VBiO5 in No. 15, +1.5% biaxial strain in the (001) plane, other dimensions held / r2SCAN meta-GGA / mean distance to the nearest neighbour: 1.806 Å / shortest distance from Bi to its first shell of neighbours: 2.045 Å / longest distance from Bi to its first shell of neighbours: 2.131 Å
ScTe in No. 194, +0.8% biaxial strain in the (0001) plane / PET-OMat-S (machine-learned potential) / volume: 25.8 Å³ per atom [measured: unstrained ScTe (P63/mmc): volume = 24.71 Å³/atom (293 K, diffraction)]
MgTa2C in P63/mmc / r2SCAN meta-GGA / density: 10.57 g/cm³ / mean distance to the nearest neighbour: 2.400 Å / lattice constant a: 3.112 Å / lattice constant c: 14.91 Å / mean distance from the Ta site to its 3 nearest neighbours: 2.171 Å
Cu5InAl4 in No. 123 / TM (remark: doubtful: the cell isn't fully relaxed) / calculated band gap: 0.00 eV
BaMgIn3 in No. 119, +1% biaxial strain in the (001) plane / SevenNet-0 (machine-learned potential) / lowest optical phonon at the zone centre (negative if imaginary): 24.24 cm⁻¹
PdSn in No. 62 / TM (remark: doubtful: the cell isn't fully relaxed) / volume: 18.9 Å³ per atom [measured: volume = 18.74 Å³/atom (diffraction)]
Li2WO4 in No. 227 / HSE06 hybrid DFT / calculated band gap: 6.26 eV [measured: Li2WO4 (R-3): optical gap = 3.5 eV (indirect allowed Tauc fit, UV-Vis Kubelka-Munk Tauc plot)]
BaMgN12 in F222 / r²SCAN+D4+SOC / volume: 13.9 Å³ per atom
CaNiPN in No. 129 / DFT-LDA / density of states within about 0.2 eV of the Fermi level: 0.378 states/eV per atom
CdSnZn2Te4 in No. 82, -0.75% uniaxial strain along [001] / DFT (PBEsol) / calculated smallest direct gap: 1.285 eV
Na2HPS4 in Cm / SevenNet-l3i5 (machine-learned potential) (remark: doubtful: it relaxed to a cell whose proportions differ from the given one's by over 8%) / shear modulus (Hill average): 4.07 GPa / Young's modulus (Hill average): 10.83 GPa / highest zone-centre vibration of the computed cell: 2448 cm⁻¹ / Poisson's ratio (Hill average): 0.332 / longitudinal speed of sound in a polycrystal: 3.012 km/s / transverse speed of sound in a polycrystal: 1.510 km/s
MgGa2GeN4 in I-42m, -0.5% uniaxial strain along [001] / BEEF-vdW / lowest optical phonon at the zone centre (negative if imaginary): 192.2 cm⁻¹
Ca2CdBr6 in No. 12 / SevenNet-l3i5+D3(BJ) (machine-learned potential) / volume: 31.0 Å³ per atom
Mg2Cd3S4Se in R3m, +1.5% biaxial strain in the (10-10) plane, other dimensions held / DFT (PBEsol) / calculated smallest direct gap: 0.995 eV
Lu4SiGe3O14 in No. 166 / SevenNet-0 (machine-learned potential) / volume: 10.7 Å³ per atom
YLiAu4 in No. 160 / PET-MAD-S 1.6 (machine-learned potential) / lowest optical phonon at the zone centre (negative if imaginary): 42.14 cm⁻¹
AgCu2VSe4 in No. 111 / mBJ / hole mass (harmonic mean over directions): 0.779 m_e
In2AlN2Sb in P3m1 / DFT-LDA (remark: doubtful: it includes the strain energy of another functional's geometry) / formation energy: -0.29 eV per atom
HfZrZnIn in No. 99 / HSE06 hybrid DFT / volume: 20.0 Å³ per atom
PbSi2CGe2 in No. 44, on the lattice of SnSi2CGe2 / r2SCAN meta-GGA / density of states within about 0.2 eV of the Fermi level: 0.204 states/eV per atom
ZnTa3B8 in P6/mmm / r2SCAN meta-GGA / density: 10.39 g/cm³ / mean distance to the nearest neighbour: 1.993 Å / lattice constant a: 3.066 Å / lattice constant c: 13.63 Å / mean distance from the Zn site to its 12 nearest neighbours: 2.533 Å
AlNbO4 in Cmmm, -1.5% uniaxial strain along [100] / DD-PBE0 / calculated band gap: 3.37 eV
Pb3Si5 in No. 160 / r2SCAN meta-GGA / density: 5.827 g/cm³ / mean distance to the nearest neighbour: 2.549 Å / lattice constant a: 4.243 Å / lattice constant c: 41.78 Å / mean distance from the Pb site to its 4 nearest neighbours: 2.643 Å
Sn3Se4Te2 in No. 164 / rVV10 / volume: 28.7 Å³ per atom